Calculated properties

With HSE, we obtain for substitutional Mo on the Ni site ($\mathrm{Mo_{Ni}}$) in 2H-barium nickel trioxide (1 in 6) a calculated widest band gap in the vicinity of the Fermi level of 2.740 eV, a calculated gap between the highest occupied and lowest unoccupied levels of 2.740 eV, a net spin magnetization integrated over the cell of 2 Bohr magnetons and a maximum local spin moment of 0.840 Bohr magnetons.
Calculations on substitutional Ga on the Cu site ($\mathrm{Ga_{Cu}}$) (site 1 of 2) in copper selenophosphate in Pmn2$_1$, orthorhombic (1 in 12) with PBE0 yield a calculated widest band gap in the vicinity of the Fermi level of 0.734 eV and a calculated gap between the highest occupied and lowest unoccupied levels of 0.734 eV. When Cu3PSe4 (Pmn21) is measured, the optical gap is 1.4 eV (at room temperature, by diffuse reflectance, on a powder).